First-principles data

r2SCAN gives TaWB in #12 (spin-unpolarized) a V/N of 12.8 Å³/atom.
r2SCAN+rVV10 gives magnesium arsenide in #206 a V/N of 23.4 Å³/atom. Measurements on it find a volume of 23.43 Å³/atom (diffraction).
r2SCAN predicts that Sr₅CaO₆ in #12 has a V/N of 16.6 Å³/atom.
r2SCAN predicts that Ba₄CoRe₂O₁₂ in #166 has a V/N of 13.7 Å³/atom.
PBEsol predicts that Ni3InN in Pm-3m has a V/N of 11.1 Å³/atom.
PBEsol predicts that SmCo₂Si₂ in #139 has a V/N of 14.6 Å³/atom.
r2SCAN gives MgBeSn₂As₄ in #82 a V/N of 24.8 Å³/atom.
r2SCAN gives TlCu₄Te₃ in #123 a V/N of 22.8 Å³/atom.